monoclinic Mg$_2$SiGeN$_4$ in No. 7, -0.75% biaxial strain in the (010) plane by GGA-PBEsol -> average volume per atom 11.1 Å^3/atom
rhombohedral Rb$_2$ClI in No. 166 by MACE-MPA-0 (machine-learned potential) -> average volume per atom 43.7 Å^3/atom
monoclinic SnO$_2$ in No. 12 by GGA-PBE -> average volume per atom 14.5 Å^3/atom; vs measured: SnO2 (P42/mnm): volume = 11.91 Å³/atom (diffraction)
B2 BePd in Pm-3m by GGA-PBE -> average volume per atom 11.3 Å^3/atom; vs measured: volume = 11.13 Å³/atom (diffraction)
Cd3Zn3S5Se in Cm by GGA-PBEsol -> average volume per atom 22.5 Å^3/atom
Co2Pd3Zn8 in I-43m by GGA-PBE -> average volume per atom 14.0 Å^3/atom
triclinic Ga$_3$AlAs$_4$ in No. 1, Cm order with 42% unlike pairs by PET-OMat-S (machine-learned potential) -> average volume per atom 23.7 Å^3/atom
tetragonal EuZn$_2$GaGe in No. 129 by PBE+U -> average volume per atom 20.3 Å^3/atom
tetragonal Mg$_2$SSe in No. 115, -1% biaxial strain in the (001) plane by GGA-PBEsol -> average volume per atom 24.2 Å^3/atom
tetragonal Hf$_3$ZrO$_8$ in No. 111, +2% uniaxial strain along [001] by GGA-PBE -> average volume per atom 11.4 Å^3/atom
rhombohedral MgCdS$_2$ in No. 160, -1% biaxial strain in the (0001) plane by PET-OMat-S (machine-learned potential) -> average volume per atom 24.3 Å^3/atom
trigonal Lu$_2$AlN$_3$ in No. 164, at 3 GPa by SevenNet-l3i5 (machine-learned potential) -> average volume per atom 11.6 Å^3/atom
monoclinic CuBSe$_2$ in No. 8, at 5 GPa by GGA-PBEsol -> average volume per atom 16.4 Å^3/atom
PtPdGeSi in Cc by PET-OMAD-S (machine-learned potential) -> average volume per atom 15.3 Å^3/atom
wurtzite AlAs by PET-MAD-S 1.6 (machine-learned potential) -> average volume per atom 22.9 Å^3/atom; vs measured: AlAs (F-43m): volume = 22.67 Å³/atom (diffraction)
W5Ge3 in P63/mcm, +1% biaxial strain in the (10-10) plane by SevenNet-0 (machine-learned potential) -> average volume per atom 15.8 Å^3/atom
hexagonal ZrMoN$_2$ in No. 194, at 4 GPa by revPBE+SOC -> average volume per atom 11.2 Å^3/atom
orthorhombic Tl$_2$FBr in No. 38, at 8 GPa by GGA-PBEsol -> average volume per atom 21.6 Å^3/atom
BaMnS3 in P63/mmc by MACE-MPA-0 (machine-learned potential) -> average volume per atom 22.1 Å^3/atom
LiPd4HgAl2 in R-3m by GGA-PBEsol -> average volume per atom 14.6 Å^3/atom
tetragonal PdSe in No. 84 by GGA-PBE -> average volume per atom 20.5 Å^3/atom; vs measured: PdSe (P42/mbc): volume = 19.50 Å³/atom (153 K, diffraction)
monoclinic Mo$_2$SSe$_2$Te in No. 8, at 2 GPa by PBE+D3(BJ) -> average volume per atom 19.4 Å^3/atom
ordered W₀.₅Mo₀.₅PBr in P6̄m2, hexagonal, at 1 GPa by rev-vdW-DF2 -> average volume per atom 18.3 Å^3/atom
hexagonal GaS in No. 187, +3% biaxial strain in the (0001) plane by CHGNet 0.3.0+D3(BJ) (machine-learned potential) -> average volume per atom 21.6 Å^3/atom; vs measured: unstrained GaS (P63/mmc): volume = 21.57 Å³/atom (diffraction)
trigonal VMoN$_2$ in No. 156, P3m1 order with 12% unlike pairs by GGA-PBE -> average volume per atom 9.4 Å^3/atom
orthorhombic MgScGe$_2$ in No. 38, +0.8% biaxial strain in the (001) plane by GGA-PBEsol -> average volume per atom 19.1 Å^3/atom
TaNbO4 in P21/c by GGA-PBE -> average volume per atom 11.0 Å^3/atom
orthorhombic Ag$_2$CuSn in No. 25, +1.6% biaxial strain in the (001) plane by PET-OMAD-S (machine-learned potential) -> average volume per atom 17.0 Å^3/atom
Li5CoO4 in Aea2 by PBE+U -> average volume per atom 9.7 Å^3/atom
6H-SiC, +1.5% uniaxial strain along [0001] by GGA-PBEsol -> average volume per atom 10.5 Å^3/atom; vs measured: unstrained SiC (6-layer polytype, P63mc): volume = 10.36 Å³/atom (diffraction)
marcasite-type FeSe$_2$ in No. 58 by WC -> average volume per atom 16.4 Å^3/atom; vs measured: volume = 16.48 Å³/atom (50 K, diffraction)
rock-salt RbI by SevenNet-l3i5 (machine-learned potential) -> average volume per atom 52.6 Å^3/atom; vs measured: volume = 49.47 Å³/atom (diffraction)